In experiments on MgTe (P63mc), the volume is 32.42 Å³/atom (diffraction).
Task: estimate the HSE06 hybrid DFT result for wurtzite MgTe [P63mc].
Answer: cell volume per atom 33.7 Å^3/atom

Q: What does r2SCAN meta-GGA give for AgMgAsS4 [I-4]?
A: The cell volume per atom is 22.6 Å^3/atom.

As measured, SrPd5 (P6/mmm) has a volume of 18.37 Å³/atom (diffraction).
Task: estimate the r2SCAN meta-GGA result for SrPd5 [P6/mmm].
Answer: cell volume per atom 18.6 Å^3/atom

Task: estimate the r2SCAN meta-GGA result for ordered Mg0.25Cd0.75Se0.25Te0.75 [Pm].
Answer: cell volume per atom 33.1 Å^3/atom

Q: What does rVV10 give for ordered Hf0.5Ti0.5SSe [P2/m]?
A: The cell volume per atom is 22.8 Å^3/atom.

Task: estimate the r2SCAN meta-GGA result for Mg2HgN2 [C2/m].
Answer: cell volume per atom 14.9 Å^3/atom

Task: estimate the MACE-MPA-0 (machine-learned potential) result for YZr3N4 [Pm-3m].
Answer: cell volume per atom 12.7 Å^3/atom

Q: What does OFR2 give for TiGaSb [P4/nmm]?
A: The cell volume per atom is 18.9 Å^3/atom.

Q: What does r²SCAN+D4 give for In2Al2PAs3 [P-4m2] (+1% biaxial strain in the (110) plane)?
A: The cell volume per atom is 24.9 Å^3/atom.

Task: estimate the r²SCAN+SOC result for Cs2GaF5 [P4/mmm].
Answer: cell volume per atom 21.5 Å^3/atom

Q: What does r2SCAN meta-GGA give for AgCuMgSnTe4 [I-4] (+1% uniaxial deformation along [001])?
A: The cell volume per atom is 31.8 Å^3/atom.

Q: What does r²SCAN+rVV10 give for Co4Sb3AsS4 [P1]?
A: The cell volume per atom is 15.9 Å^3/atom.

Task: estimate the PET-OMAD-S (machine-learned potential) result for Ca2Hg2SiGe [P-6m2].
Answer: cell volume per atom 22.9 Å^3/atom

Q: What does DFT (PBEsol) give for MgY3N [Pmmm]?
A: The cell volume per atom is 22.9 Å^3/atom.

Q: What does PET-OMAD-S (machine-learned potential) give for NaLi2V3O6 [Cm]?
A: The cell volume per atom is 8.6 Å^3/atom.

Task: estimate the HISS+SOC result for AgCu2VSe4 [P-42m].
Answer: cell volume per atom 25.1 Å^3/atom

Task: estimate the DFT (PBEsol) result for ordered Ga0.625In0.375N [P3m1].
Answer: cell volume per atom 12.9 Å^3/atom

Task: estimate the r2SCAN meta-GGA result for CuAgHgSnSe2Te2 [C2] (-0.8% equibiaxial strain in (010)).
Answer: cell volume per atom 29.0 Å^3/atom

Q: What does r²SCAN+D3(BJ)-ATM give for YP5 [P21/m]?
A: The cell volume per atom is 20.1 Å^3/atom.

Task: estimate the HSE06 hybrid DFT result for Cd2ZnTe3 [P3m1] (-0.5% equibiaxial strain in (0001)).
Answer: cell volume per atom 33.0 Å^3/atom

Task: estimate the r²SCAN+rVV10 result for CaNa2S2 [P-3m1].
Answer: cell volume per atom 22.4 Å^3/atom

Task: estimate the PET-OMAD-S (machine-learned potential) result for Ge8SiC [Imm2] (-1.2% equibiaxial strain in (001)).
Answer: cell volume per atom 19.7 Å^3/atom

When MgF2 (P42/mnm) is measured, the volume is 10.73 Å³/atom (diffraction).
Task: estimate the DFT (PBEsol) result for rutile MgF2 [P42/mnm].
Answer: cell volume per atom 10.9 Å^3/atom

Q: What does PET-OMat-S (machine-learned potential) give for Zr4In2CO [P-3m1]?
A: The cell volume per atom is 18.1 Å^3/atom.